r2SCAN run on cubic perovskite PbKCl3 finished: calculated band gap = 2.46 eV
PBEsol run on ordered Mg0.5Cd0.5Te (space group R3m), under biaxial strain of +0.75% in the (0001) plane (remark: doubtful) finished: static permittivity = 9.7
r2SCAN+D3(BJ) run on Si (space group Pm-3m), -1% biaxial strain in the (111) plane finished: volume = 15.6 Å³ per atom [measured: unstrained Si (Fd-3m): volume 20.02 Å³/atom (298 K, diffraction)]
PBE run on Au (space group C2/m) finished: density of states within about 0.2 eV of the Fermi level = 0.286 states/eV per atom, mean Fermi velocity = 13.73 10⁵ m/s
PBE run on Ge3Si3N8 (space group Imm2), +2.25% uniaxial strain along [100] finished: lattice constant a = 5.810 Å, lattice constant b = 5.714 Å, lattice constant c = 7.979 Å, density = 5.193 g/cm³, mean distance to the nearest neighbour = 1.876 Å, shortest distance from N to its first shell of neighbours = 1.825 Å
PBE+D3(BJ) run on demicheleite-(Br) (BiSBr), [001] axis strained uniaxially by +1.2% finished: volume = 26.9 Å³ per atom [measured: unstrained BiSBr (Pnma): volume 26.00 Å³/atom (diffraction)]
PBEsol run on La2OSe2 (space group Pnma) finished: energy of formation = -2.60 eV per atom
SevenNet-0 (machine-learned potential) run on Ti3Pb2BaO9 (space group Cmmm) finished: volume = 12.7 Å³ per atom
PBEsol run on ordered Hf0.25Ti0.75Si (space group Pmmm) finished: density of states within about 0.2 eV of the Fermi level = 0.539 states/eV per atom
PBE0 run on Ni2GeO4 (space group Fd-3m), non-spin-polarized finished: calculated band gap = 0.00 eV
PBE run on Y2Fe3SiGe4 (space group C2/c) finished: lattice constant a = 10.94 Å, lattice constant b = 11.86 Å, lattice constant c = 5.676 Å, β of the conventional cell = 119.2 °
r2SCAN run on Co2SrGe2 (space group I4/mmm) finished: calculated band gap = 0.00 eV
r2SCAN+D3(BJ) run on CdNa6I8 (space group Fm-3m) (remark: doubtful) finished: hole mass (harmonic mean over directions) = 1.446 m_e
PBEsol run on ordered W0.5Mo0.5Te2 (space group P2_1/m), +4.5% strain along the [100] axis, no transverse cell relaxation finished: density of states within about 0.4 eV of the Fermi level = 0.385 states/eV per atom
r2SCAN run on ordered Cd0.5Zn0.5S (space group P3m1), ε_biax = -4.5% in the (0001) plane, all other strains zero finished: lowest optical phonon at the zone centre (negative if imaginary) = 16.90 cm⁻¹, mean electronic relative permittivity = 5.569, long-wavelength refractive index (mean over directions) = 2.360
HSE06@PBE run on ordered Sn0.5Ge0.5S2, free-standing 2D crystal finished: ionization potential = 7.13 eV
RPBE run on NiPtCoFe (space group Pmmm), +1.5% strain along the [010] axis, no transverse cell relaxation finished: density of states within about 0.2 eV of the Fermi level = 0.682 states/eV per atom, spin polarisation near the Fermi level = -46.32 %, largest spin moment on one atom = 2.913 μB
PBEsol run on MnCo2Ni (space group Pmm2) finished: net moment = 1.38 μB per atom
PBE+D3(BJ) run on SnS, free-standing 2D crystal finished: calculated band gap = 1.06 eV
WC run on AlCu2Pt (space group R-3m), at the lattice parameters of NiCu2Al finished: density of states within about 0.2 eV of the Fermi level = 0.355 states/eV per atom, mean Fermi velocity = 6.818 10⁵ m/s
mBJ run on Zn5S2Se2Te (space group I-4m2) finished: calculated smallest direct gap = 2.372 eV
r2SCAN run on WRb2I6 (space group Fm-3m) finished: bulk modulus = 13 GPa
PBE+D3(BJ) run on O1-NiO2 (space group P-3m1) finished: volume = 10.1 Å³ per atom
PBEsol run on delafossite CuAlO2 (space group R-3m), -1.6% biaxial strain in the (0001) plane finished: static permittivity = 9.6 [measured: unstrained CuAlO2 (R-3m): static permittivity 5.5 (single crystal, along c, polarized infrared reflectance)]
LDA run on Al2FeRu (space group P4/mmm) finished: density of states within about 0.2 eV of the Fermi level = 0.992 states/eV per atom, mean Fermi velocity = 3.488 10⁵ m/s, spin polarisation near the Fermi level = -38.39 %, largest spin moment on one atom = 0.731 μB
PBEsol run on Ga2AsN (space group R3m) finished: density of states within about 0.2 eV of the Fermi level = 0.141 states/eV per atom
HSE06 run on ordered InP0.5As0.5 (space group P-4m2) finished: calculated smallest direct gap = 0.730 eV
HSE06 run on Sr2MnVO6 (space group Pmm2), on the lattice of Ba2MnVO6 finished: net moment = 0.40 μB per atom
MACE-MPA-0 (machine-learned potential) run on GaCuLa2 (space group P4/mmm) finished: lowest optical phonon at the zone centre (negative if imaginary) = 58.77 cm⁻¹
PBEsol run on VSe2, sheet, +0.8% biaxial strain in its plane (remark: not the ground state; doubtful) finished: net moment = 0.10 μB per atom
PBE run on SnAu2PSb (space group Amm2) finished: density of states within about 0.2 eV of the Fermi level = 0.307 states/eV per atom
CHGNet 0.3.0 (machine-learned potential) run on marcasite-type RuP2, under biaxial strain of -1.5% in the (100) plane (remark: without LO-TO splitting) finished: top optical phonon = 341 cm⁻¹